Computed values

[HSE] MgAl2O4 (P21/m): calculated minimum direct band gap = 6.08 eV
[HSE] tetragonal K1 Li2 Nb1 S4 (I4̄2m, no. 121): calculated minimum direct band gap = 3.07 eV
[HSE] monoclinic Al1 Cd1 Li1 Mg1 O4 (Pc, no. 7): calculated minimum direct band gap = 4.39 eV
[PBE0] triclinic F32 Li1 Pa4 Tl11 (P1, no. 1): calculated minimum direct band gap = 5.73 eV, ρ = 6.74 g/cm3, formation energy ΔEcp relative to the most competing phases = 4 meV/atom
[HSE] tetragonal Al1 Ga4 N5 (I4̄, no. 82): calculated minimum direct band gap = 3.54 eV, bandgap calculated with spin–orbit coupling (SOC) = 3.53 eV [lab value: Al0.2Ga0.8N (alloy, P63mc): optical gap = 3.88 eV (film, n-type, on sapphire, from transmission cut-off near 320 nm, nominal composition, optical transmission); Al0.2Ga0.8N (alloy, wurtzite, P63mc): band gap = 3.88 eV (film, 295 K, optical transmission)]
[r2SCAN+U] orthorhombic Ca1 Fe1 Ga1 O5 Pb1 (P2₁2₁2₁, no. 19): calculated minimum direct band gap = 2.40 eV
[HSE] tetragonal Be4 O5 Zn1 (I4̄, no. 82): calculated minimum direct band gap = 6.89 eV
[HSEsol] trigonal Cu1 Mg1 Na1 Te2 (P3m1, no. 156): calculated minimum direct band gap = 1.91 eV, bandgap calculated with spin–orbit coupling (SOC) = 1.73 eV, ρ = 4.56 g/cm3, formation energy ΔEcp relative to the most competing phases = 5 meV/atom